AlPS4 [P-42c], +3% biaxial strain in the (001) plane
functional: HSE06@PBE
calculated minimum direct energy gap: 3.811 eV

NiCu2Zn [P4/mmm, no. 123], at a pressure of 6 GPa
functional: PBEsol
average volume per atom: 11 A^3/atom
measured: NiCu2Zn (P4/mmm) at ambient pressure: volume = 12.01 Å³/atom (diffraction)

Ru3Co2Ni3 [P-4m2, no. 115]
functional: PBE
remark: doubtful: it includes the strain energy of another functional's geometry
formation energy from the elements: 0.1 eV/atom

wurtzite cadmium(II) selenide
functional: PBE
elastic tensor component C33: 74.40 GPa
elastic tensor component C44: 12.73 GPa
Poisson's ratio (Hill): 0.353
isotropic aggregate VP: 3.498 km/s
S-wave velocity of the polycrystalline material: 1.669 km/s
θD^el: 179.7 K
measured: C33 = 84.51 GPa (wurtzite, single crystal, 298 K, adiabatic), C44 = 13.4 GPa (hexagonal, single crystal, 298 K), Poisson's ratio = 0.37, longitudinal speed of sound = 3.68 km/s (polycrystal, 295 K, ultrasonic pulse-echo), transverse speed of sound = 1540 m/s (hexagonal, class 6mm, piezoelectrically stiffened shear mode v4D), Debye temperature = 180 K